First-principles data

vdW-DF2 predicts that HfSnO4 (Cmmm, orthorhombic) has a volume of 13.2 Å³ per atom.

PBEsol gives ordered Pt3Si0.5Ge0.5 (I-42m, tetragonal) a volume of 14.8 Å³ per atom.

r2SCAN+D3(BJ)-ATM gives a substitutional titanium impurity at the zirconium site (next to 1 B and 5 N) in Zr5BN4 (I4/m, tetragonal) (1 in every 15 substituted) a substitution energy of 0.51 eV.

rev-vdW-DF2 predicts that CoNi2Sn4 (R-3m, rhombohedral) (remark: doubtful: it includes the strain energy of another functional's geometry) has a formation energy of -0.18 eV per atom.

PBEsol predicts that the (100) surface of ZrNi2Cu (I4/mmm, tetragonal) (film 5.7 angstroms in thickness) has a density of states within about 0.2 eV of the Fermi level of 0.982 states/eV per atom.

PBEsol+D3 predicts that BaSrCdPBi (Cmc21, orthorhombic) has a calculated band gap of 0.00 eV.

PBEsol predicts that the (010) surface of Cs2NiPo2 (Immm) (12.6 Å film) has a surface energy of 0.31 J/m².

PBEsol gives the (0001) surface of IrRh3Cu3 (P63/m, hexagonal) (film 8.6 angstroms in thickness) a density of states within about 0.2 eV of the Fermi level of 1.189 states/eV per atom.

HISS predicts that MnCu3Al4 (P4/mmm, tetragonal) has a calculated band gap of 0.00 eV.

r²SCAN gives the (110) surface of HfFeIrGa (F-43m, cubic) (film 4.3 angstroms in thickness) a net magnetic moment of 0.42 μB per atom.

HISS predicts that the (100) surface of Ni4GeSi3 (Pmn21) (8.3 Å film) (remark: doubtful: it includes the strain energy of another functional's geometry) has a surface energy of 1.97 J/m².

r²SCAN predicts that a substitutional scandium impurity at the silver site in AISe (R-3m, rhombohedral) (1 in every 7 substituted) has a density of states within about 0.4 eV of the Fermi level of 0.154 states/eV per atom.

r²SCAN gives ScCuSnSe2Te (Cmcm, orthorhombic) (remark: doubtful: the average over energy may be far from the value at the Fermi level itself, and can even change the other way) a density of states within about 0.4 eV of the Fermi level of 0.077 states/eV per atom.

Experiment gives YTiO3 (Pnma) a = 5.689, b = 7.609, c = 5.335 Å (293 K, diffraction, on the paper's own axes). r²SCAN predicts that GdFeO3-type YTiO3 has a lattice constant a of 5.709 Å, a lattice constant b of 7.595 Å and a lattice constant c of 5.305 Å.

HSE06 gives a substitutional cobalt impurity at the rhodium site in Rh2ZnGe (P4/mmm, tetragonal) (1 in every 16 substituted) a density of states within about 0.4 eV of the Fermi level of 0.302 states/eV per atom.

HSE06 gives a neutral Sb vacancy (site 2 of 3) in In7As2Sb5 (C2/m) (42-atom cell) a density of states within about 0.4 eV of the Fermi level of 0.434 states/eV per atom.